Simulation summary

At the PET-OMat-S+D3(BJ) (machine-learned potential) level, InAl<sub>2</sub>N<sub>3</sub> in Cm (-0.8% (100) biaxial strain) shows a volume of 11.9 Å³/atom.

According to rev-vdW-DF2, HfZrWSe<sub>6</sub> in P3m1 has a volume of 23.2 Å³/atom.

According to LDA, BaGd in Pm-3m (-1% (001) biaxial strain) has a mean Fermi velocity of 1.355 10⁵ m/s, a largest spin moment on one atom of 6.838 μB, an energy relative to the unstrained cell of -0.549 meV/atom and a mean in-plane stress, positive in tension of 0.278 GPa.

At the GGA-PBE level, NiCuSn<sub>2</sub> in P-3m1 shows a density of states within about 0.2 eV of the Fermi level of 0.389 states/eV per atom and a mean Fermi velocity of 8.684 10⁵ m/s.

In experiments on LaScO3 (Pnma), the static permittivity is 30 (298 K). According to GGA-PBE, lanthanum scandate in P3m1 has a static dielectric constant of 25.7.

When unstrained Cd2V2O7 (P-1) is measured, the volume is 12.79 Å³/atom (296 K, diffraction). According to GGA-PBE, Cd2V2O7 in C2/m (-2.4% biaxial strain in the (001) plane) has a volume of 14.3 Å³/atom.

According to GGA-PBE, Al<sub>2</sub>Ag<sub>3</sub>In<sub>3</sub> in P-6m2 (at the lattice parameters of Mg<sub>2</sub>Ag<sub>3</sub>In<sub>3</sub>) has a calculated band gap of 0.00 eV.

According to PET-OMAD-S (machine-learned potential), InGaAl2Sb4 in Pmm2 (P = 3 GPa) has a lowest optical phonon at the zone centre (negative if imaginary) of 35.75 cm⁻¹.

At the GGA-PBE level, TaMo<sub>3</sub>N<sub>4</sub> in R-3m (at 3 GPa) shows a volume of 10.3 Å³/atom.

At the GGA-PBEsol level, ordered ZnS<sub>0.5</sub>Te<sub>0.5</sub> in P3m1 shows a lowest optical phonon at the zone centre (negative if imaginary) of 48.02 cm⁻¹.

According to PW91, a two-dimensional structure of ordered MoSe<sub>1.75</sub>S<sub>0.25</sub> (ε<sub>biax</sub> = -1% in plane) (remark: doubtful) has an ionization energy of 5.28 eV.

According to PBE+U, a two-dimensional structure of ordered Cd<sub>0.5</sub>Zn<sub>0.5</sub>F<sub>2</sub> has an electron affinity of 4.68 eV.

At the MACE-MPA-0 (machine-learned potential) level, FeCoNiPt in P4/mmm shows a bulk modulus of 211 GPa.

According to PBE+D3(BJ), LiMg<sub>2</sub>Ag in Fm-3m has a calculated band gap of 0.00 eV.

At the GGA-PBEsol level, Th2SbN2 in I4/mmm (-3% biaxial strain in the (001) plane) (remark: without LO-TO splitting) shows a highest zone-center phonon frequency of 598 cm-1.

According to GGA-PBEsol, hafnium silicate in P-6m2 (-3% (0001) biaxial strain) has a hole mass (harmonic mean over directions) of 1.821 m_e, an energy relative to the unstrained cell of 17.82 meV/atom and a mean in-plane stress, positive in tension of -3.944 GPa.